With PBEsol, we obtain for a (0001)-oriented slab of ordered Mg₀.₂₅Cd₀.₇₅ (thickness of about 10 Å, with substitution of the outermost Mg by Li) a WF of 4.06 eV.
In experiments on the (110) surface of GaP (F-43m), the ionisation energy is 6.01 eV ((110) face). With PBE+D3, we obtain for zincblende gallium phosphide(110) (space group F4̄3m, cubic) (3.8 Å thick layer) an IP of 5.55 eV.
Calculations on an isolated sheet of monoclinic indium monoselenide (space group C2/m, monoclinic) (1 layer thick) with LDA yield an IP of 5.49 eV.
With r²SCAN, we obtain for the (11-20) surface of GaBP2 (space group R3m) (5.3 Å film) a surface energy per unit area of 0.93 J m⁻².
Calculations on lead selenite(001) (space group P2₁/m, monoclinic) (12.8 Å thick layer) with HSE06@PBE yield an electron affinity χ of 2.30 eV.
With r2SCAN+D3(BJ), we obtain for a P_Se center (site 2 of 2) in aluminum monoselenide (space group P6̄m2, hexagonal) (substitution level 1/16) a total magnetic moment per cell of 1.001 μ_B and a maximum spin magnetic moment on a single atom of 0.185 μ_B.
With PBEsol, we obtain for a (100)-oriented slab of silica (thickness: approx. 8 Å) an electron affinity χ of 2.59 eV.
Calculations on PdAg₃(112̄0) (space group P6̄m2, hexagonal) (5.6 Å thick layer) with PBEsol yield a calculated bandgap energy of 0.00 eV.